First-principles data

LiAg2Al (Fm-3m) was studied in PET-MAD-S 1.6 (machine-learned potential), where its volume equals 16 Å³/atom. As measured, LiAg2Al (Fm-3m) has a volume of 15.74 Å³/atom (diffraction).
Li2TaNbO6 (R-3) was studied in vdW-DF, where its bulk modulus equals 137 GPa.